[GGA-PBEsol] Sc2O2Se (I4/mmm): calculated lowest direct band-gap energy E_dir = 1.956 eV
[PBE+U] AgPdVF6 (P31c): magnetic moment = 0.00 μB per atom
[optB88-vdW] PtPdTeSe3 (Pc) (remark: doubtful: it relaxed to a cell whose proportions differ from the given one's by over 8%): ΔE_f = -0.21 eV per atom
[optB88-vdW] Ga4Se3S (P3m1): volume per atom = 25.3 Å³ per atom
[GGA-PBEsol] rhombohedral intermetallic CoCu (R-3m): volumetric mass density = 9.291 g cm⁻³, average nearest-neighbour interatomic distance = 2.465 Å, a-axis lattice constant = 2.465 Å, lattice parameter c = 12.48 Å, closest interatomic contact involving copper = 2.465 Å
[GFN1-xTB (tight binding)] monoclinic AlB5N6 (Cm), pressure: 4 GPa: calculated lowest direct band-gap energy E_dir = 3.605 eV
[GGA-PBE] orthorhombic intermetallic Cr2Mn3Fe (Amm2): magnetic moment = 0.00 μB per atom
[PET-OMAD-S (machine-learned potential)] orthorhombic GeSi2 (Imm2), pressure: 0.5 GPa (remark: without LO-TO splitting): highest-frequency Γ mode without LO–TO splitting = 479 1/cm
[DFT-LDA] orthorhombic GaSb2BN4 (Pmm2): calculated VBM–CBM gap = 0.00 eV
[PET-MAD-S 1.6 (machine-learned potential)] trigonal indium aluminum antimonide InAlSb2 (P3m1), +1.5% strain along [11-20], no Poisson relaxation: frequency of the lowest Γ-point optical mode (negative values denote imaginary frequencies) = 42.20 1/cm
[GGA-PBEsol] VSiC2 (P63mc), on the lattice of ZrSiC2: average nearest-neighbour interatomic distance = 2.020 Å, average V-site bond length (4 nearest neighbors) = 2.070 Å
[GGA-PBEsol] ScTeCl, 2D sheet, uniaxial strain ε_xx = -1%, x ∥ shortest lattice vector: calculated lowest direct band-gap energy E_dir = 2.138 eV
[HSE06@PBE] tetragonal strontium hafnium zirconium oxide Sr2HfZrO6 (P4/mbm), +1.2% equibiaxial strain in (001): calculated VBM–CBM gap = 5.57 eV
[GGA-PBEsol] ZrTi2W3N6 (P3m1): density of states within about 0.4 eV of the Fermi energy = 0.390 states/eV per atom
[GGA-PBEsol] orthorhombic barium lead oxide BaPbO3 (Imma), initial structure: Imma: a-axis lattice constant = 6.020 Å, b = 8.512 Å, lattice parameter c = 6.109 Å, volumetric mass density = 8.330 g cm⁻³, average nearest-neighbour interatomic distance = 2.270 Å, closest interatomic contact involving lead = 2.169 Å [measured: a = 6.007, b = 8.476, c = 6.063 Å (diffraction, on the paper's own axes); BaPbO3 (perovskite, Pm-3m): density 8.3 g/cm³]
[GGA-PBEsol] rhombohedral indium gallium aluminum antimonide InGa2Al2Sb5 (R3m): ΔE_f = -0.09 eV per atom